{"formula": "CaAl2Si2-type BaCd2As2", "sg": "P-3m1", "xc": "HSE06 with spin-orbit coupling", "computed band gap [eV]": 0.81, "experiment": "band gap 0.4 eV (CaAl2Si2-type trigonal, ceramic, four-probe electrical resistivity versus temperature)"}
{"formula": "monoclinic strontium sulphite", "sg": "P2₁/m, no. 11", "xc": "PBE", "computed band gap [eV]": 4.46}
{"formula": "NiAs-type BaO", "sg": "P63/mmc", "xc": "HSE06", "computed band gap [eV]": 3.80, "experiment": "BaO (cubic, Fm-3m): band gap 3.8 eV (300 K)"}
{"formula": "Tb2TeO6", "sg": "P-31m", "xc": "HSE06", "remark": "4f levels left out", "computed band gap [eV]": 4.42}
{"formula": "monoclinic CdNiC₂N₂", "sg": "Cm, no. 8", "xc": "r2SCAN+rVV10", "computed band gap [eV]": 0.00}
{"formula": "triclinic NaLiH₂S₂O₈", "sg": "P1, no. 1", "xc": "DD-r2SCANH", "computed band gap [eV]": 10.62}
{"formula": "Mg6PtO8", "sg": "Cmmm", "xc": "HSE06", "computed band gap [eV]": 4.12}
{"formula": "rhombohedral EuRbO₂", "sg": "R3̄m, no. 166", "xc": "r2SCAN+rVV10", "computed band gap [eV]": 0.27}
{"formula": "cubic Ru₃ReNb₄", "sg": "Im3̄m, no. 229", "xc": "PBE", "computed band gap [eV]": 0.00}
{"formula": "RbKS", "sg": "Pnma", "xc": "HSE06", "computed band gap [eV]": 3.29}
{"formula": "Rb2NaGaF6", "sg": "Fm-3m", "xc": "HSE06", "computed band gap [eV]": 8.67}
{"formula": "rhombohedral MnZnBr₄", "sg": "R3̄m, no. 166", "xc": "r2SCAN+U+rVV10", "computed band gap [eV]": 3.26}
{"formula": "cubic KSF", "sg": "Fm3̄m, no. 225", "xc": "HSE06", "computed band gap [eV]": 9.93, "experiment": "optical gap 9.6 eV (powder, 7.3 K, exciton peak in synchrotron VUV luminescence excitation spectrum)"}
{"formula": "tetragonal MnSrH₈", "sg": "P4₂/nmc, no. 137", "xc": "PBE", "computed band gap [eV]": 1.80}
{"formula": "tetragonal AlNaSiS₄", "sg": "I4̄, no. 82", "xc": "HSEsol", "computed band gap [eV]": 5.05}
{"formula": "tetragonal Tl₃RbTe₄", "sg": "I422, no. 97", "xc": "HSE06", "computed band gap [eV]": 1.07}